Simulation summary

tetragonal Ag3Al4 (I4/mmm) by PET-OMAD-S (machine-learned potential) → formation enthalpy -0.03 eV atom⁻¹
Ti3Mo5N8 (Pmm2) by PBE → formation enthalpy -0.89 eV atom⁻¹
Ga4PAs3 (Cm) by SevenNet-0 (machine-learned potential) → formation enthalpy -0.37 eV atom⁻¹
monoclinic GdHo2NiOs (C2/m) by PBE+U → formation enthalpy -0.26 eV atom⁻¹
orthorhombic Al2TaTi (Pmmm) by PBEsol → formation enthalpy -0.33 eV atom⁻¹
trigonal Ge15Si (P3m1) by rSCAN (remark: doubtful: it includes the strain energy of another functional's geometry) → formation enthalpy 0.02 eV atom⁻¹
trigonal Ga3InTe4 (P3m1) by PBE+D3(BJ) → formation enthalpy -0.28 eV atom⁻¹
cubic BaTiO3 (Pm-3m), started as Pmmm by LDA → formation enthalpy -3.76 eV atom⁻¹; vs experimental value: BaTiO3 (P4mm): formation enthalpy -1660 kJ/mol, or -3.441 eV/atom (298 K, Barin's thermochemical tables)